Calculated properties

antimony triiodide (space group R-3) by GGA-PBE -> volume per atom 49.3 A^3/atom; vs measured: volume 42.20 Å³/atom (diffraction)
ZrRb2Se3 (space group Cmc21) by GGA-PBE -> volume per atom 36.0 A^3/atom
ThLi2F6 (space group I4/m) by HSE06 hybrid DFT -> volume per atom 14.9 A^3/atom
LaSr2NaTe4 (space group Cmmm) by r2SCAN meta-GGA -> volume per atom 36.8 A^3/atom